First-principles data

AgTi₂ (space group I4/mmm); PBEsol; a: 2.899 Å; lattice constant c: 11.854 Å [measured: a = 2.95 Å (MoSi2 type (C11b))]
CrB-type ScSi (space group Cmcm); optB88-vdW; a: 3.991 Å; unit-cell parameter b: 9.890 Å; lattice constant c: 3.669 Å [measured: a = 3.988, b = 9.882, c = 3.659 Å (powder, experimental cell quoted from ICSD 42946, on the paper's own axes)]
Bi3O4Cl (space group C2/c); RPBE; a: 20.375 Å; unit-cell parameter b: 5.911 Å; lattice constant c: 5.987 Å; β: 106.90 degrees
FeSi-type OsSi (space group P2₁3); HSE06; a: 4.740 Å [measured: a = 4.729 Å]
half-Heusler SnNiHf; HSE06; a: 6.074 Å [measured: a = 6.08 Å (half-Heusler, MgAgAs type)]
Na2SrGeS4 (space group R3c); RPBE; a: 24.378 Å; lattice constant c: 7.128 Å [measured: a = 23.543, c = 6.946 Å (296 K, diffraction)]
EuO (space group Fm-3m); LAK; a: 5.123 Å [measured: a = 5.14 Å (NaCl type, 298 K)]
scheelite-type MoSrO₄; revPBE+D3; a: 5.429 Å; lattice constant c: 12.103 Å [measured: a = 5.371, c = 11.964 Å (tetragonal)]